Simulation summary

Al3 Ga1 Sb4 (P-4m2)
functional: DFT (LDA)
hole mass (harmonic mean over directions): 0.145 m_e

cubic boron monoarsenide
functional: DFT-PBEsol
volume: 13.6 Å³ per atom
experimental value: volume 13.63 Å³/atom (diffraction)

beta-cristobalite silicon dioxide (I-42d), at 8 GPa
functional: DFT-PBEsol
volume: 11.7 Å³ per atom
experimental value: SiO2 (P3121) at ambient pressure: volume 12.58 Å³/atom (diffraction)

TiVSi2 (P4/mmm)
functional: DFT-PBE
calculated band gap: 0.00 eV

Al1 Cu1 Ti2 (P4/mmm)
functional: DFT (r2SCAN)
bulk modulus: 130 GPa

delafossite AgInO2 (R-3m), at 4 GPa
functional: DFT-PBEsol
elastic constant C33: 359.2 GPa
elastic constant C44: 6.92 GPa
Poisson's ratio (Hill average): 0.406

N1 Ti1 Zr2 (P6_3/mmc)
functional: TPSS
calculated band gap: 0.00 eV

Al1 Cu1 Ru2 (I-4m2)
functional: DFT-PBEsol
resistivity times mean free path, ρλ (mean over directions): 8.774 10⁻¹⁶ Ω m²
resistivity times mean free path, ρλ (in the basal plane): 8.257 10⁻¹⁶ Ω m²
resistivity times mean free path, ρλ (along c): 10.03 10⁻¹⁶ Ω m²
Poisson's ratio (Hill average): 0.360
longitudinal speed of sound in a polycrystal: 5.876 km/s
transverse speed of sound in a polycrystal: 2.749 km/s

Al2 Co1 Cu1 (Fm-3m)
functional: DFT-PBEsol
remark: without LO-TO splitting
highest zone-center phonon: 331 cm⁻¹

Ni3 Pb1 (Pm-3m)
functional: PET-OMAD-S (machine-learned potential)
volume: 13.2 Å³ per atom

zinc-blende aluminium phosphide (F-43m)
functional: GW (G₀W₀@PBE)
calculated band gap: 2.24 eV
experimental value: band gap 2.42 eV (cubic)

Ba (Im-3m), at 4.5 GPa
functional: PET-OMAD-S (machine-learned potential)
volume: 40.6 Å³ per atom
experimental value: Ba (Im-3m) at ambient pressure: volume 63.44 Å³/atom (300 K, diffraction)